1. B82 Ni2In: AM05 formation enthalpy 0.02 eV per atom
2. orthorhombic WTiO4 (space group Cmmm): DFT (PBE) mean density of states in a window of roughly ±0.2 eV centred on E_F 0.595 states/eV per atom
3. Ru3Co (space group Imm2), +1.5% uniaxial strain along [010]: PBE+rVV10L volume 12.9 Å^3/atom
4. InAl2PAs2 (space group Imm2), -2.4% biaxial strain in the (010) plane: GFN1-xTB (tight binding) total energy per atom referenced to zero strain 8.432 meV atom⁻¹, mean in-plane stress (negative in compression) -2.390 GPa
5. rhombohedral Sc2GaAl2N5 (space group R-3m): DFT-LDA volume 9.4 Å^3/atom
6. rhombohedral InGaCuO4 (space group R3m), +0.75% axial strain in the [11-20] direction: r2SCAN+D4 total magnetic moment per atom 0.14 μB/atom
7. rutile tin dioxide: DFT (PBE) (remark: without LO-TO splitting) ω_max(Γ) 682 cm-1 [measured: highest zone-centre phonon 773 cm⁻¹ (rutile (cassiterite), Raman)]
8. Pt2SiGe (space group Pmc21): DFT (PBE) maximum distance from Si to its first-shell neighbors 2.992 Å
9. InGaSe2, free-standing 2D crystal, -1.5% in-plane biaxial strain: DFT (PBEsol) conduction-band effective mass 0.16 m_e
10. orthorhombic CsCoCrF7 (space group Cmcm): r2SCAN meta-GGA total magnetic moment per atom 0.00 μB/atom
11. rhombohedral AlBNP (space group R3m): DFT (PBEsol) volume 11.4 Å^3/atom
12. tetragonal bismuth oxychloride (space group P4/nmm), -1% axial strain in the [001] direction: PBE+D3(BJ) a-axis lattice constant 3.915 Å, unit-cell parameter c 7.255 Å, density 7.779 g cm⁻³, average distance from each atom to its closest neighbor 2.576 Å, minimum first-shell coordination distance d_min of O 2.332 Å, maximum distance from O to its first-shell neighbors 2.332 Å [measured: unstrained BiOCl (PbFCl type, P4/nmm): a = 3.891, c = 7.369 Å (299 K); unstrained BiOCl (bismoclite, P4/nmm): density 7.7 g/cm³ (calculated from X-ray cell)]
13. orthorhombic PtPd3Ni2Si3 (space group Amm2), +3% axial strain in the [100] direction: PET-OMat-S (machine-learned potential) total energy per atom referenced to zero strain 2.916 meV atom⁻¹, uniaxial stress (+ tensile, − compressive) 2.691 GPa
14. rhombohedral WSSe (space group R3m): DFT-LDA calculated E_g^dir 1.851 eV [measured: WSSe (alloy, P63/mmc): optical gap 1.77 eV (1 layer, micro-photoluminescence peak)]
15. γ-iron: DFT-LDA (remark: not the ground state) mean density of states in a window of roughly ±0.2 eV centred on E_F 1.562 states/eV per atom, mean carrier speed at the Fermi energy 3.888 10⁵ m/s, maximum local spin moment 0.000 μ_B [measured: ordered moment 0.7 μB (γ (fcc), for Fe, approximate, metastable γ-Fe at low temperature)]
16. tetragonal KLaZr2O6 (space group P4/mmm): MACE-MPA-0 (machine-learned potential) formation enthalpy -3.30 eV per atom
17. monoclinic SnC2O6 (space group C2): DFT (PBEsol) (remark: doubtful) G_H 25.10 GPa, E_Hill 69.42 GPa, isotropic Poisson ratio (VRH) 0.383, longitudinal sound velocity v_l (polycrystalline) 5.438 km/s, polycrystalline transverse sound velocity 2.370 km/s, elastic Debye temperature θ_D 371.6 K
18. tetragonal zinc selenide (space group I-4m2), in the unit cell of MnSe: PBE+U K_0 26 GPa [measured: unstrained ZnSe (F-43m): bulk modulus 62.4 GPa]
19. orthorhombic ZrCr3N4 (space group Cmmm): HSE03 (remark: not the ground state) total magnetic moment per atom 1.06 μB/atom
20. marcasite-type iron diselenide, -1% (010) biaxial strain: LDA+U volume 15.6 Å^3/atom [measured: unstrained FeSe2 (Pnnm): volume 16.52 Å³/atom (198 K, diffraction)]
21. monoclinic Mn3Fe3Ga2 (space group C2/m): PET-OMat-S (machine-learned potential) G_H 61.50 GPa, E_Hill 161.2 GPa, isotropic Poisson ratio (VRH) 0.311, longitudinal sound velocity v_l (polycrystalline) 5.281 km/s, polycrystalline transverse sound velocity 2.768 km/s, elastic Debye temperature θ_D 400.4 K
22. PtNiSn2 (space group P-3m1): optB86b-vdW formation enthalpy -0.47 eV per atom
23. BaSrHf2O6 (space group P4/mmm), P4/mmm order with 67% unlike pairs: MACE-MPA-0 (machine-learned potential) energy relative to the ordered Fm-3m structure -1.440 meV atom⁻¹
24. rhombohedral KBe2BO3F2 (space group R-3c), +2.4% axial strain in the [0001] direction: r2SCAN meta-GGA calculated band-gap energy 6.84 eV [measured: unstrained KBe2BO3F2 (R32): optical gap 8.45 eV (UV absorption edge)]